Relaxed structures from a DFT study of Cr on Hf's site in HfS2 (P-3m1)

They can include metastable forms and reference structures, such as a clean host or a free molecule. Learned potentials proposed many of the starting structures, and made any amorphous part.

A periodic cell (CrHf17S36, charge -2, net moment 4 μB), relaxed in HSE06:
54
Lattice="10.8913 0 0 5.4457 9.4321 0 0 0 11.7602" pbc="T T T"
Cr 0.004 0.001 -0.001
Hf 3.585 0 -0.001
Hf 7.315 0.003 0
Hf 9.101 3.107 0
Hf 3.659 6.33 0.001
Hf 10.906 6.294 0.053
S 10.895 2.024 1.385
S 3.643 2.103 1.419
S 7.254 2.101 1.421
S 5.447 5.224 1.417
S 9.075 5.237 1.43
S 12.721 5.23 1.434
S 7.202 8.421 1.385
S 10.893 8.399 1.433
S 14.589 8.422 1.389
S 1.816 1.054 4.44
S 5.447 1.057 4.443
S 9.078 1.052 4.439
S 3.634 4.201 4.447
S 7.261 4.202 4.45
S 10.894 4.199 4.443
S 5.445 7.349 4.439
S 9.074 7.35 4.438
S 12.712 7.351 4.437
Hf 0.001 0 5.88
Hf 3.629 0.002 5.881
Hf 7.265 0.002 5.88
Hf 1.818 3.137 5.881
Hf 5.446 3.14 5.888
Hf 9.079 3.134 5.881
Hf 3.634 6.293 5.879
Hf 7.258 6.295 5.88
Hf 10.894 6.293 5.873
S 3.631 2.083 7.326
S 7.263 2.084 7.325
S 10.895 2.084 7.32
S 5.446 5.231 7.32
S 9.078 5.229 7.309
S 12.708 5.23 7.313
S 7.263 8.38 7.319
S 10.894 8.378 7.316
S 14.523 8.377 7.319
S 5.452 1.033 10.325
S 3.628 4.201 10.329
S 7.271 4.197 10.328
S 10.895 4.206 10.342
S 9.093 7.331 10.343
S 12.702 7.334 10.339
S 1.755 1.012 10.371
S 9.143 1.012 10.373
S 5.448 7.409 10.375
Hf 5.447 3.135 11.707
Hf 1.793 3.104 11.759
Hf 7.242 6.325 11.759

A periodic cell (CrHf17S36, charge +2), relaxed in DD-RSH-CAM with forces of up to 0.11 eV/Å left:
54
Lattice="10.8913 0 0 5.4457 9.4321 0 0 0 11.7602" pbc="T T T"
Cr 10.887 0.002 0.007
Hf 9.101 3.114 0.002
Hf 7.255 6.319 0.011
Hf 10.893 6.281 0.028
Hf 14.526 6.313 0.041
Hf 12.731 9.423 0.037
S 10.906 1.921 1.364
S 3.636 2.096 1.44
S 7.275 2.1 1.445
S 5.46 5.241 1.444
S 9.068 5.226 1.444
S 10.88 8.385 1.449
S 14.639 8.449 1.402
S 7.141 8.472 1.366
S 12.707 5.217 1.452
S 1.816 1.048 4.426
S 9.074 1.049 4.431
S 5.445 1.056 4.434
S 3.635 4.19 4.435
S 7.254 4.19 4.435
S 10.89 4.191 4.422
S 5.444 7.339 4.426
S 9.071 7.339 4.42
S 12.709 7.34 4.421
Hf 3.634 -0.001 5.869
Hf 7.255 0 5.87
Hf 10.89 0.004 5.871
Hf 5.445 3.146 5.884
Hf 12.705 3.149 5.869
Hf 9.074 3.15 5.87
Hf 7.263 6.289 5.868
Hf 10.89 6.292 5.857
Hf 14.517 6.29 5.868
S 3.621 2.095 7.314
S 7.266 2.095 7.315
S 10.89 2.101 7.311
S 9.08 5.25 7.306
S 12.699 5.248 7.305
S 5.443 5.254 7.314
S 7.26 8.388 7.308
S 10.889 8.382 7.308
S 14.52 8.389 7.311
S 5.471 1.036 10.328
S 3.641 4.206 10.334
S 7.281 4.197 10.336
S 10.9 4.186 10.332
S 9.084 7.335 10.338
S 12.713 7.334 10.349
S 1.714 0.981 10.396
S 9.219 0.951 10.405
S 5.441 7.496 10.412
Hf 3.621 0.012 11.747
Hf 1.822 3.121 11.745
Hf 5.455 3.141 11.756

A periodic cell (CrHf17S36, net moment 2 μB), relaxed in DD-RSH-CAM:
54
Lattice="10.8913 0 0 5.4457 9.4321 0 0 0 11.7602" pbc="T T T"
Cr 0.005 0.001 0.002
Hf 7.299 0.006 0.005
Hf 3.656 6.319 0.005
Hf 7.253 6.316 0
Hf 10.893 6.289 0.041
S 10.892 2.024 1.38
S 3.642 2.099 1.421
S 7.256 2.107 1.433
S 5.454 5.23 1.431
S 9.069 5.236 1.442
S 12.72 5.232 1.438
S 7.206 8.417 1.387
S 10.893 8.399 1.44
S 14.587 8.424 1.39
S 1.813 1.045 4.441
S 9.081 1.045 4.439
S 10.893 4.185 4.44
S 5.447 7.339 4.438
S 9.07 7.339 4.44
S 12.714 7.339 4.437
S 5.447 1.051 4.451
S 3.634 4.19 4.452
S 7.26 4.19 4.451
Hf 0 -0.001 5.88
Hf 3.628 0 5.881
Hf 7.266 0.001 5.878
Hf 1.815 3.139 5.88
Hf 5.449 3.144 5.892
Hf 9.078 3.138 5.878
Hf 3.635 6.292 5.879
Hf 7.258 6.291 5.881
Hf 10.892 6.289 5.867
S 3.628 2.094 7.323
S 7.267 2.092 7.322
S 10.892 2.093 7.32
S 5.445 5.245 7.322
S 9.08 5.241 7.306
S 12.707 5.242 7.307
S 7.259 8.386 7.319
S 10.894 8.383 7.308
S 14.525 8.386 7.319
S 5.452 1.035 10.32
S 3.627 4.2 10.324
S 7.277 4.198 10.318
S 10.892 4.205 10.328
S 9.092 7.326 10.329
S 12.704 7.336 10.339
S 1.757 1.01 10.372
S 9.139 1.018 10.373
S 5.454 7.405 10.378
Hf 5.456 3.143 11.724
Hf 1.799 3.117 11.754
Hf 9.092 3.12 11.759
Hf 9.048 9.429 11.754

A periodic cell (CrHf17S36, charge -1, net moment 3 μB), relaxed in DD-RSH-CAM:
54
Lattice="10.8913 0 0 5.4457 9.4321 0 0 0 11.7602" pbc="T T T"
Cr 0.005 0.001 0
Hf 7.316 0.003 0
Hf 1.791 3.103 -0.001
Hf 9.104 3.105 0
Hf 3.663 6.331 0
Hf 7.242 6.329 0
Hf 10.899 6.291 0.05
Hf 9.029 9.43 0
S 10.895 2.028 1.396
S 3.645 2.103 1.423
S 7.254 2.105 1.425
S 5.451 5.226 1.426
S 9.069 5.234 1.433
S 12.725 5.231 1.434
S 7.205 8.419 1.396
S 10.895 8.402 1.434
S 14.586 8.42 1.397
S 1.819 1.049 4.449
S 9.075 1.05 4.448
S 5.447 1.052 4.447
S 3.635 4.19 4.448
S 7.259 4.19 4.447
S 10.892 4.19 4.445
S 5.448 7.334 4.448
S 9.076 7.337 4.444
S 12.709 7.338 4.444
Hf 0.001 0 5.88
Hf 3.634 0 5.88
Hf 7.261 0.001 5.88
Hf 1.817 3.145 5.881
Hf 5.448 3.144 5.885
Hf 9.076 3.145 5.881
Hf 3.632 6.287 5.88
Hf 7.263 6.285 5.879
Hf 10.893 6.288 5.875
S 3.632 2.095 7.316
S 7.263 2.095 7.317
S 10.892 2.098 7.312
S 5.447 5.241 7.316
S 9.081 5.241 7.313
S 12.705 5.242 7.312
S 7.264 8.382 7.31
S 10.893 8.38 7.313
S 14.521 8.382 7.311
S 5.45 1.031 10.326
S 3.621 4.202 10.326
S 7.277 4.2 10.326
S 10.895 4.207 10.334
S 9.092 7.329 10.335
S 12.701 7.331 10.337
S 1.76 1.014 10.363
S 9.141 1.015 10.364
S 5.451 7.406 10.364
Hf 5.447 3.143 11.71

A periodic cell (CrHf17S36, charge -2), relaxed in DD-RSH-CAM:
54
Lattice="10.8913 0 0 5.4457 9.4321 0 0 0 11.7602" pbc="T T T"
Hf 3.543 0.003 0.002
Hf 3.679 6.354 0.008
Hf 7.225 6.352 0.013
Hf 10.898 6.291 0.077
S 3.642 2.109 1.424
S 7.261 2.106 1.425
S 10.904 2.078 1.421
S 5.45 5.22 1.435
S 9.071 5.231 1.436
S 12.726 5.224 1.433
S 7.249 8.387 1.436
S 10.892 8.407 1.428
S 14.536 8.383 1.434
S 1.819 1.051 4.444
S 5.443 1.051 4.449
S 9.081 1.052 4.446
S 3.631 4.189 4.446
S 7.264 4.195 4.444
S 10.89 4.191 4.438
S 5.45 7.335 4.444
S 9.077 7.334 4.439
S 12.706 7.335 4.448
Hf 0.005 -0.001 5.88
Hf 7.264 0.003 5.88
Hf 5.45 3.149 5.885
Hf 9.079 3.148 5.881
Hf 12.702 3.146 5.88
Hf 3.636 6.286 5.88
Hf 7.265 6.289 5.88
Hf 10.887 6.282 5.875
Hf 9.073 9.426 5.88
S 3.63 2.095 7.312
S 7.266 2.099 7.319
S 10.889 2.095 7.316
S 5.452 5.244 7.32
S 9.075 5.24 7.319
S 12.707 5.243 7.314
S 7.26 8.38 7.319
S 10.894 8.379 7.312
S 14.524 8.383 7.314
S 1.799 1.044 10.323
S 5.452 1.024 10.327
S 9.095 1.05 10.326
S 3.623 4.207 10.321
S 7.276 4.202 10.331
S 10.891 4.208 10.322
S 9.085 7.329 10.339
S 12.704 7.328 10.335
S 5.455 7.357 10.341
Hf 1.778 3.081 11.744
Hf 5.447 3.137 11.682
Hf 7.357 0.002 11.758
Cr 10.891 0.002 11.758
Hf 9.123 3.081 11.755

A periodic cell (CrHf17S36, charge +2, net moment 2 μB), relaxed in DD-RSH-CAM:
54
Lattice="10.8913 0 0 5.4457 9.4321 0 0 0 11.7602" pbc="T T T"
Hf 7.311 0.002 0.027
Cr 10.891 0.004 0.025
Hf 9.102 3.126 0.022
Hf 12.686 3.114 0.022
Hf 3.661 6.326 0.042
Hf 7.251 6.313 0.009
Hf 10.9 6.291 0.047
S 10.884 2.022 1.418
S 3.643 2.084 1.442
S 7.219 8.407 1.407
S 14.583 8.423 1.44
S 7.252 2.107 1.458
S 5.464 5.22 1.458
S 9.063 5.239 1.464
S 12.714 5.226 1.47
S 10.883 8.402 1.458
S 1.814 1.048 4.423
S 9.077 1.047 4.422
S 5.447 1.053 4.417
S 3.633 4.189 4.425
S 7.26 4.188 4.42
S 10.892 4.184 4.416
S 5.445 7.34 4.422
S 9.075 7.341 4.412
S 12.711 7.342 4.416
Hf 10.89 6.289 5.849
Hf 0.002 0.002 5.868
Hf 3.631 0.005 5.858
Hf 7.259 0.005 5.862
Hf 1.819 3.142 5.866
Hf 5.446 3.144 5.868
Hf 9.073 3.143 5.863
Hf 3.632 6.29 5.864
Hf 7.26 6.289 5.856
S 3.634 2.096 7.308
S 7.26 2.099 7.307
S 10.891 2.101 7.306
S 5.449 5.245 7.303
S 9.077 5.246 7.294
S 12.702 5.246 7.297
S 7.267 8.384 7.3
S 10.889 8.385 7.294
S 14.519 8.389 7.303
S 5.466 1.024 10.329
S 3.612 4.206 10.349
S 7.286 4.189 10.328
S 10.895 4.21 10.336
S 9.099 7.311 10.328
S 1.747 1.01 10.381
S 9.148 1.021 10.387
S 12.716 7.331 10.352
S 5.445 7.408 10.389
Hf 5.452 3.143 11.741
Hf 9.047 9.426 11.752

A periodic cell (CrHf17S36, charge -2, net moment 4 μB), relaxed in DD-RSH-CAM with forces of up to 0.11 eV/Å left:
54
Lattice="10.8913 0 0 5.4457 9.4321 0 0 0 11.7602" pbc="T T T"
Cr 0.004 0.001 0
Hf 3.592 0 -0.001
Hf 7.308 0.003 0
Hf 9.099 3.111 0
Hf 3.656 6.325 0.001
Hf 10.905 6.293 0.056
S 10.896 2.03 1.387
S 3.646 2.105 1.422
S 7.253 2.102 1.424
S 5.447 5.223 1.42
S 9.075 5.237 1.438
S 12.72 5.231 1.443
S 7.208 8.419 1.387
S 10.893 8.396 1.442
S 14.583 8.42 1.39
S 1.816 1.055 4.436
S 5.447 1.057 4.438
S 9.078 1.053 4.434
S 3.633 4.201 4.442
S 7.261 4.202 4.444
S 10.893 4.199 4.438
S 5.445 7.349 4.435
S 9.075 7.349 4.434
S 12.711 7.35 4.432
Hf 0.001 0 5.88
Hf 3.63 0.002 5.881
Hf 7.265 0.002 5.88
Hf 1.817 3.138 5.881
Hf 5.447 3.14 5.887
Hf 9.079 3.135 5.881
Hf 3.633 6.293 5.879
Hf 7.259 6.295 5.88
Hf 10.894 6.293 5.873
S 3.632 2.084 7.33
S 7.263 2.084 7.329
S 10.895 2.084 7.325
S 5.446 5.231 7.324
S 9.078 5.229 7.315
S 12.708 5.23 7.318
S 7.263 8.379 7.324
S 10.894 8.377 7.321
S 14.523 8.377 7.324
S 5.452 1.035 10.316
S 3.629 4.2 10.32
S 7.272 4.197 10.319
S 10.895 4.209 10.338
S 9.095 7.33 10.34
S 12.699 7.332 10.336
S 1.761 1.015 10.37
S 9.137 1.014 10.372
S 5.447 7.403 10.373
Hf 5.448 3.136 11.704
Hf 1.796 3.11 11.759
Hf 7.245 6.32 11.759
